Computed values

Crystal; Symmetry; Functional; Cell volume per atom [A^3/atom]; experiment
SnZnSb2; I-42d; HSE06; 31.7; -
InFeO3; R3m; r2SCAN; 11.8; InFeO3 (P63/mmc): volume 11.67 Å³/atom (296 K, diffraction)